Simulation summary

Within PET-OMAD-S (machine-learned potential), Y2O3 (R-3c) is found to have a volume of 14.3 Å³ per atom. As measured, Y2O3 (Ia-3) has a volume of 14.81 Å³/atom (diffraction).
Within optB88-vdW, ordered MoSe1.5Te0.5 (P3m1) (remark: doubtful: it includes the strain energy of another functional's geometry) is found to have a formation energy of -0.53 eV per atom.
Within PBEsol, NdAuPb (P6_3mc) is found to have a lattice constant a of 4.792 Å, a lattice constant c of 7.661 Å, a density of 11.96 g/cm³, a mean distance to the nearest neighbour of 2.942 Å and a shortest distance from Au to another atom of 2.857 Å.
Hf4Cr3N7 (C2/m) was studied in AM05, where its net magnetic moment equals 0.51 μB per atom.
Within r2SCAN, fluorite-type CoSi2 is found to have an elastic constant C44 of 98.39 GPa, a Poisson's ratio (Hill average) of 0.330, a longitudinal speed of sound in a polycrystal of 7.678 km/s, a transverse speed of sound in a polycrystal of 3.868 km/s and an elastic Debye temperature of 554.5 K. When it is measured, the C44 is 84 GPa (single crystal, 298 K, ultrasonic) and the Debye temperature is 510 K.
PtCoB2 (P2_1/m) was studied in PBEsol, where its volume equals 9.2 Å³ per atom.
ordered Si0.5Ge2.5P4 (Pm) was studied in PBEsol, where its volume equals 22.3 Å³ per atom.
Within LAK, LaNi2Si3 (P6/mmm) (+2.4% biaxial strain in the (0001) plane) is found to have a density of states within about 0.2 eV of the Fermi level of 0.468 states/eV per atom.
Within PBEsol, Fe2PI (R-3m) is found to have a volume of 15.4 Å³ per atom.
Within r2SCAN, RbKNb2O6 (P4/mmm) (+1.6% uniaxial strain along [001], other dimensions held) is found to have an energy relative to the unstrained cell of 4.036 meV/atom and a uniaxial stress, positive in tension of 6.049 GPa.
Within PET-OMAD-S+D3(BJ) (machine-learned potential), ordered MgSn0.5Si0.5N2 (I-4) is found to have an elastic constant C44 of 113.8 GPa, a Poisson's ratio (Hill average) of 0.319, a longitudinal speed of sound in a polycrystal of 7.404 km/s, a transverse speed of sound in a polycrystal of 3.818 km/s and an elastic Debye temperature of 556.1 K.
Within r2SCAN, Y2FeCo3B4 (C222) is found to have a density of states within about 0.2 eV of the Fermi level of 0.370 states/eV per atom.
Within HSE06+D3(BJ)-ATM, Hg2Nb2O7 (Fd-3m) (+0.5% biaxial strain in the (001) plane) is found to have a theoretical smallest direct gap of 2.634 eV.
Mg2Cd3ZnTe6 (C222) was studied in r2SCAN, where its mean electron effective mass equals 0.14 electron masses.
Co3NiCu4 (C2) was studied in PW91 (remark: doubtful: it includes the strain energy of another functional's geometry), where its formation energy equals 0.15 eV per atom.
Mo3TlTe3 (P6_3/m) (+1.5% uniaxial strain along [11-20]) was studied in PBEsol, where its energy relative to the unstrained cell equals 0.548 meV/atom and its uniaxial stress, positive in tension equals 0.524 GPa.
WSiC2 (P3m1) (+1% uniaxial strain along [11-20]) was studied in LDA, where its volume equals 11.4 Å³ per atom.
cubic perovskite AlLaO3 was studied in MACE-MPA-0+D3(BJ) (machine-learned potential), where its volume equals 10.9 Å³ per atom. Experimentally, it has a volume of 11.08 Å³/atom (diffraction).
Au was studied in PBEsol, where its density equals 19.27 g/cm³, its mean distance to the nearest neighbour equals 2.885 Å, its lattice constant a equals 4.079 Å and its mean distance from the Au site to its 12 nearest neighbours equals 2.885 Å. As measured, it has a density of 19.3 g/cm³ (native gold) and a = 4.08 Å (fcc).
A nanosheet of TlGaSSe was studied in MS2 (remark: doubtful), where its electron affinity equals 4.76 eV.
Within r2SCAN+rVV10, WMo3S4Se4 (P3m1) is found to have a hole mass (harmonic mean over directions) of 0.943 m_e.
TaWC2 (Imma) was studied in PBE, where its theoretical band gap equals 0.00 eV.
Within PBEsol, Zr5Al2C3 (R-3m) (-1.5% biaxial strain in the (0001) plane) is found to have a volume of 15.9 Å³ per atom.
ordered ScIn0.5Ga0.5O3 (P-6m2) was studied in GW (G0W0@PBEsol), where its theoretical smallest direct gap equals 4.111 eV.